crystal	symmetry	system	expt.	method	remark	volume [Å³ per atom]
K2TaNbO6	C2	-	-	r2SCAN+rVV10	-	16
CuSn4	No. 68	-3% (010) biaxial strain	-	MACE-MPA-0 (machine-learned potential)	-	24
CCaN2	No. 166	under uniaxial strain of -2.4% in the [11-20] direction	unstrained CCaN2 (R-3m): volume = 14.54 Å³/atom (diffraction)	SCAN	-	14
NiAs-type TeZr	-	-	volume = 22.75 Å³/atom (diffraction)	MACE-MPA-0 (machine-learned potential)	-	24
F6NaTlZn2	No. 25	at 5 GPa	-	DFT-PBEsol	-	13
B2NP	No. 25	-	-	PBE+D3(BJ)	-	12
rocksalt CNb	-	at 3 GPa	CNb (Fm-3m) at ambient pressure: volume = 11.16 Å³/atom (diffraction)	DFT-PBEsol	-	11
AlN7Sc6	No. 71	-	-	SevenNet-0+D3(BJ) (machine-learned potential)	-	11
Sr2HfZrO6	Amm2	-	-	SevenNet-0 (machine-learned potential)	-	15
FeZn3Cr8O16	Pmm2	-	-	PBE+U	-	11
HfO6PbSr2	No. 225	-	-	DFT-r2SCAN	-	14
BiLiO6Ti2	No. 146	-1% (0001) biaxial strain	-	DFT-r2SCAN	-	11
BaGeMoO6	No. 149	-	-	rVV10	-	15
GaSn	No. 44	-1% (001) biaxial strain	-	SevenNet-l3i5 (machine-learned potential)	doubtful: it relaxed to a cell whose proportions differ from the given one's by over 8%	24
CuAu-ordered Ga0.5In0.5Sb	-	-	-	PBE+D3	-	33
CSi9	No. 160	-	-	WC	-	18
TiSiO4	C2	at 4 GPa	-	vdW-DF-cx	-	14
WTi2VS8	Cmm2	-	-	DFT-r2SCAN	-	19
ordered Ge0.125Si0.875	No. 6	under uniaxial strain of +1.2% in the [001] direction	-	Tersoff (force field)	-	20
LaBiS2Cl2	R3m	at 6 GPa	-	DFT-PBEsol	-	24
ordered GeS0.5Te0.5	No. 129	at 3 GPa	-	DFT-PBEsol	-	22
Bi2S3Sb	No. 164	at 1 GPa	-	PET-MAD-S 1.6 (machine-learned potential)	-	24
wurtzite InN	P63mc	-2.25% biaxial strain in the (10-10) plane	unstrained InN (P63mc): volume = 15.39 Å³/atom (diffraction)	WC	-	15
AgBaNaSe4Sn	No. 5	at 1 GPa	-	DFT-PBE	-	29